Calculated properties

compound, symmetry, case, experiment, functional, remark, result
CsAuO(100), Cmcm, 5.8 Å film, -, PBEsol, -, IP 2.7 eV
L12 Ag₃In, -, "neutral In_Ag, 32-atom cell, Ag-rich", -, PBE, doubtful, defect formation enthalpy ΔHf 0.3 eV
hcp cadmium metal(0001), P6₃/mmc, 10.6 Å film, Cd (phase not stated): mean surface energy 0.675 J/m² (563 to 573 K), PET-OMat-S (machine-learned potential), -, E_surf 0.3 J m⁻²
NbW₂CrP₂(110), P4mm, 9.0 Å film, -, r2SCAN, doubtful: it includes the strain energy of another functional's geometry, E_surf 1.6 J m⁻²
ordered In₀.₅Ga₀.₂₅Al₀.₂₅Sb, Pmm2, "neutral Va_Sb (next to 2 Al and 2 In), 32-atom cell", -, PBEsol, -, calculated electronic gap between occupied and empty levels 0.000 eV
WSeTe, P6₃mc, "Sn_W, under -1.5% of biaxial strain in the (0001) plane, 1 in 8", -, PBE+D3(BJ), -, a-axis lattice constant 3.336 Å; unit cell dimension c 13.55 Å; avg. dopant–NN distance (6 neighbors) 2.813 Å; change in cell volume per atom 1.737 %
ordered AlP₀.₂₅As₀.₇₅, Pmm2, -, -, PBEsol, -, E_f -0.5 eV atom⁻¹
Fe2Ni3, C2/m, -, -, MACE-MPA-0 (machine-learned potential), -, lowest zone-center optical phonon frequency (negative if imaginary) 145.0 1/cm
ordered Ge₀.₅SiSn₀.₅C, P3m1, "neutral Ge_Si (next to 4 C), 24-atom cell, from the pure elements", -, PET-MAD-S 1.6 (machine-learned potential), -, defect formation enthalpy ΔHf 0.7 eV
InGa₂N₃, I4̄m2, "Si_Ga, under +2% of biaxial strain in the (001) plane (on the ordered crystal's own axes), 1 in 10", -, PBEsol, -, a-axis lattice constant 3.348 Å; unit cell dimension c 13.70 Å; avg. dopant–NN distance (4 neighbors) 1.800 Å; change in cell volume per atom -0.281 %
HfZrSe2Te2, Pm, "sheet, 1 layer", -, PBE+D3(BJ), -, cleavage energy Ecl 0.5 J m⁻²
RbTlSnF6, P3m1, "(11-20) surface, 9.3 Å film", -, PBE, -, IP 7.8 eV
GeSi15, Amm2, "In substituting for Si (site 4 of 8), 1 in 30", -, PBE, doubtful: it includes the strain energy of another functional's geometry, substitution energy 1.3 eV
ordered In₀.₆Ga₀.₄As₀.₆Sb₀.₄(112̄0), R3m, 4.4 Å film, -, PET-OMat-S+D3(BJ) (machine-learned potential), -, E_surf 0.5 J m⁻²
ordered Sn₀.₂₅Si₀.₂₅Ge₀.₅, P4̄m2, "neutral Sn_Si, 32-atom cell, from the pure elements", -, revPBE+D3(BJ), doubtful: it includes the strain energy of another functional's geometry, defect formation enthalpy ΔHf 0.0 eV
HfTiN, Pmn21, -, -, PBE, -, N(E) within ~0.2 eV of EF 0.467 states/eV per atom
ordered Mg₀.₂₅Cd₀.₂₅Zn₀.₅S, P3m1, "neutral Va_S (next to 1 Cd and 3 Zn), 32-atom cell, from the pure elements", -, LDA, doubtful: it includes the strain energy of another functional's geometry, defect formation enthalpy ΔHf 4.0 eV
ordered GeSn₀.₅Si₁.₅N₄, C2, -, -, SevenNet-l3i5 (machine-learned potential), -, "Hill shear modulus 95.38 GPa; Young's modulus (Voigt–Reuss–Hill average) 247.6 GPa; highest Γ-point phonon frequency of the simulation cell 924.7 1/cm; E_mix (ref. GeSi₂N₄ and GeSn₂N₄, both I4̄2d) 60.13 meV per atom; Poisson's ratio from the Hill-averaged bulk and shear moduli 0.298; Vickers hardness HV from an empirical formula 14.40 GPa"
Ta₄N₅, I4/m, -, -, LDA, -, N(E) within ~0.4 eV of EF 0.198 states/eV per atom
W₃GeSi₅, Fmm2, "In_Si (next to 1 Ge, 4 Si and 5 W), 20% In", -, r2SCAN+SOC, -, N(E) within ~0.4 eV of EF 0.272 states/eV per atom
In₃NAs₂(100), I4̄m2, 4.1 Å film, -, PBE, -, IP 4.6 eV
nickel thiophosphate, C2/m, -, "ordered moment 1.05 μB (monoclinic layered honeycomb, for Ni, quoted from earlier experiment)", PBE+D3(BJ), not the ground state, N(E) within ~0.2 eV of EF 0.276 states/eV per atom; spin polarization near the Fermi level -2.80 %; largest local magnetic moment (spin contribution) 1.216 μ_B
ordered W₀.₅Mo₀.₅Ge₀.₅Si₁.₅, Amm2, -, -, SevenNet-l3i5 (machine-learned potential), -, bulk elastic modulus 216 GPa
ZnAl₂, P3̄m1, "In_Al (next to 12 Al), 1 in 16", -, PBE+D3, doubtful: it includes the strain energy of another functional's geometry, substitution energy 0.8 eV